Simulation summary

We ran MACE-MPA-0 (machine-learned potential) on LiHg2InS4 in Pmn21 and found that its heat of formation is -0.54 eV atom⁻¹. When HfTi7C4N4 in R3m is calculated with PET-OMat-S (machine-learned potential), the heat of formation is -1.35 eV atom⁻¹. We ran DFT (PBEsol) on Mg2Ge in P-62m and found that its heat of formation is -0.24 eV atom⁻¹. In the lab, Mg2Ge (CaF2 type (C1), Fm-3m) shows a formation enthalpy of -115 kJ/mol, or -0.399 eV/atom (298 K). When CsAgSnCl6 in P312 is calculated with DFT (PBEsol), the heat of formation is -1.16 eV atom⁻¹. We ran hybrid DFT (HSE06) on Co7Pd4Ni3 in P3m1 and found that its heat of formation is -0.13 eV atom⁻¹. When CdHg2SSe2 in Cmc21 is calculated with DFT-LDA (remark: doubtful: it includes the strain energy of another functional's geometry), the heat of formation is -0.35 eV atom⁻¹. When Pd2CoNiSb8 in P-1 is calculated with DFT-LDA (remark: doubtful: it includes the strain energy of another functional's geometry), the heat of formation is -0.19 eV atom⁻¹. When Pt4Pd3 in Immm is calculated with MACE-MPA-0 (machine-learned potential), the heat of formation is -0.03 eV atom⁻¹. When TaMo3W2Al2 in I4mm is calculated with hybrid DFT (HSE06), the heat of formation is 0.00 eV atom⁻¹. When Ag2CuSnS4 in I-4 is calculated with hybrid DFT (HSE06), the heat of formation is -0.26 eV atom⁻¹. We ran optPBE-vdW on Al4PAsBiSb in Pm (remark: doubtful: it includes the strain energy of another functional's geometry) and found that its heat of formation is -0.29 eV atom⁻¹. When Y2Zn2Pb in P4/mbm is calculated with DFT (r2SCAN), the heat of formation is -0.52 eV atom⁻¹. When Al4CO4 in Cmc21 is calculated with MACE-MPA-0 (machine-learned potential), the heat of formation is -2.43 eV atom⁻¹. In experiments on it, the formation enthalpy is -2303 kJ/mol (powder, 298.15 K, vapour pressure measurements). We ran hybrid DFT (HSE06) on Y2Pt3Cu in P63/mmc (remark: doubtful: it includes the strain energy of another functional's geometry) and found that its heat of formation is -1.10 eV atom⁻¹. When Ru2Co7Cu7 in P3m1 is calculated with DFT (PBEsol), the heat of formation is 0.13 eV atom⁻¹. We ran PET-OMat-S (machine-learned potential) on NbVMoSi in Ama2 and found that its heat of formation is -0.38 eV atom⁻¹. When Ta2RuNi5 in Cmmm is calculated with DFT (r2SCAN), the heat of formation is -0.32 eV atom⁻¹. We ran DFT (r2SCAN) on Pd20Zn3Cd in I4/mmm and found that its heat of formation is -0.18 eV atom⁻¹. We ran r²SCAN+rVV10 on LaCu2InO4 in P-3m1 and found that its heat of formation is -1.83 eV atom⁻¹. When Mo4CoGaSe8 in F-43m is calculated with DFT (r2SCAN), the heat of formation is -0.53 eV atom⁻¹. When SrYCuSe3 in P21/m is calculated with WC (remark: doubtful: it includes the strain energy of another functional's geometry), the heat of formation is -1.57 eV atom⁻¹. We ran DFT-LDA on In5Sn in R32 (remark: doubtful: it includes the strain energy of another functional's geometry) and found that its heat of formation is 0.03 eV atom⁻¹. We ran r²SCAN+rVV10 on SrBi2O4 in C2/m (remark: doubtful: it includes the strain energy of another functional's geometry) and found that its heat of formation is -1.93 eV atom⁻¹. When Zr3Ir2AuAl3 in P-62m is calculated with vdW-DF-cx (remark: doubtful: it includes the strain energy of another functional's geometry), the heat of formation is -0.82 eV atom⁻¹.